Simulation summary

crystal, symmetry, case, experimental value, theory, remark, result
hexagonal Hf2CSb, P63/mmc, -, -, HISS, -, theoretical E_gap 0.00 eV
tetragonal NaLiCuPS4, I-4, -, -, DFT (LDA), -, theoretical E_gap 1.86 eV
orthorhombic CoPtB2, Amm2, in the CoNiB2 lattice, -, WC, -, mean density of states in a window of roughly ±0.2 eV centred on E_F 0.345 states/eV per atom; average Fermi velocity 4.968 10⁵ m/s
rhombohedral LaYSnSe, R3m, -, -, DFT-PBEsol, -, atomic volume 28.3 Å³/atom
hexagonal BaO, P63/mmc, -, "BaO (Fm-3m): cohesive energy 983 kJ/mol, or 5.09 eV per atom (298.15 K, enthalpy of atomisation at 298 K)", AFQMC, -, E_coh 5.019 eV per atom
hexagonal Y2ScGa6, P6/mmm, -, -, PET-OMAD-S (machine-learned potential), -, wavenumber of the lowest-lying optical phonon at the Brillouin zone centre (negative if imaginary) -40.28 1/cm
tetragonal MgGa2Se4, P-42m, -, "MgGa2Se4 (defect chalcopyrite-like, tetragonal, I-4): band gap 2.96 eV (powder, 300 K, UV-Vis-NIR diffuse reflectance)", SCAN+rVV10, -, theoretical E_gap 1.66 eV
orthorhombic MgCd2Se2Te, Imm2, -, -, DFT (r2SCAN), -, ΔH_f -0.89 eV per atom
tetragonal Sn3Ge5, P-4m2, (110)-plane biaxial strain: -1.5%, -, vdW-DF-C09, -, mean density of states in a window of roughly ±0.2 eV centred on E_F 0.051 states/eV per atom
orthorhombic Mg7CdO8, Cmmm, in the Mg7ZnO8 lattice, -, hybrid DFT (HSE06), -, theoretical direct band gap 5.625 eV
Mg4GeSn, R-3m, -, -, DFT (LDA), without LO-TO splitting, ω_max(Γ) 259 1/cm
TiIrAl5, P4/mmm, -, -, PBEsol+DMFT, -, highest long-lived on-site d-electron moment in the paramagnetic (PM) phase 0.165 Bohr magnetons; max. instantaneous d moment 1.661 Bohr magnetons; quasiparticle mass enhancement 1.118
tetragonal InGa2Al2Sb5, I-4m2, -, -, DFT-PBEsol, -, ΔH_f -0.09 eV per atom
orthorhombic Hf2CrN3, Immm, -, -, HISS, -, theoretical E_gap 0.00 eV
tetragonal Li3PTe4, I-42m, -, -, DFT (r2SCAN), -, mass density 3.917 g/cm³; avg. NN distance r_NN 2.591 Å; cell parameter a 6.525 Å; mean bond length between the Te site and its 4 nearest neighbours 2.708 Å
orthorhombic Zn2CdSe2Te, Cmc21, -, -, DFT (r2SCAN), -, mass density 5.535 g/cm³; avg. NN distance r_NN 2.525 Å; cell parameter a 12.75 Å; b lattice parameter 7.261 Å; lattice parameter c 6.855 Å; mean bond length between the Zn site and its 4 nearest neighbours 2.510 Å
monoclinic Sr2SnO4, P21/m, -, -, r²SCAN+rVV10, -, ΔH_f -2.48 eV per atom
orthorhombic WAlO4, Cmmm, (001)-plane biaxial strain: -1%, unstrained WAlO4 (C2/m): volume 9.78 Å³/atom (diffraction), PET-OMAD-S (machine-learned potential), -, atomic volume 9.8 Å³/atom
rhombohedral BeHgZn2S4, R3m, "[1-100] axis strained by +1.5%, remaining dimensions unchanged", -, PET-OMAD-S+D3(BJ) (machine-learned potential), -, strain energy 1.449 meV per atom; axial stress under uniaxial loading (tensile positive) 1.625 GPa
rhombohedral BaHfBi2, R-3m, (0001)-plane biaxial strain: -2%, -, DFT-PBEsol, -, wavenumber of the lowest-lying optical phonon at the Brillouin zone centre (negative if imaginary) 73.57 1/cm
tetragonal MnPt8, I4/mmm, strained +6.75% in shear between [100] and [001], -, HISS, doubtful, strain energy 26.98 meV per atom; shear component of the stress tensor 8.495 GPa
Ca3Se2Te, P-3m1, at 1 GPa, -, hybrid DFT (HSE06), -, theoretical E_gap 2.30 eV
monoclinic MgZnCd2TeSe3, Cm, -, -, DFT-PBEsol, doubtful, average ε_∞ 7.301; static refractive index n(0) averaged over directions 2.702
L21 TaCo2Al, -, (001)-plane biaxial strain: -1.5%, -, SevenNet-0 (machine-learned potential), -, strain energy -0.432 meV per atom; average in-plane stress (σ_xx + σ_yy)/2 (tensile > 0) -0.022 GPa
tetragonal BaMgAl, I4/mmm, under uniaxial strain of +2% in the [110] direction, -, DFT (r2SCAN), -, wavenumber of the lowest-lying optical phonon at the Brillouin zone centre (negative if imaginary) 67.20 1/cm
rhombohedral Al2Ni3In, R-3m, -, -, DFT (LDA), -, mean density of states in a window of roughly ±0.2 eV centred on E_F 0.484 states/eV per atom
hexagonal BN, P-6m2, "[0001] axis strained by +1.5%, remaining dimensions unchanged", -, GFN1-xTB (tight binding), -, strain energy 0.067 meV per atom; axial stress under uniaxial loading (tensile positive) 0.145 GPa
NbCo3Al2, P4/mmm, at 20 GPa, -, HSEsol, -, atomic volume 10.8 Å³/atom
TiCu2Ga, F-43m, -, -, DFT (r2SCAN), -, ΔH_f -0.21 eV per atom
trigonal NaGeO6I, P312, "-3% (0001) biaxial strain, out-of-plane dimension fixed", -, sX-LDA, -, theoretical E_gap 5.94 eV
cubic CaCu, Pm-3m, -, -, hybrid DFT (HSE06), -, theoretical E_gap 0.00 eV
orthorhombic Mg3RhGa2, Immm, under uniaxial strain of +2% in the [100] direction, -, DFT (r2SCAN), -, cell parameter a 3.333 Å; b lattice parameter 4.345 Å; lattice parameter c 14.80 Å; mass density 4.883 g/cm³; avg. NN distance r_NN 2.646 Å; shortest Rh–X distance (X in the first shell) 2.526 Å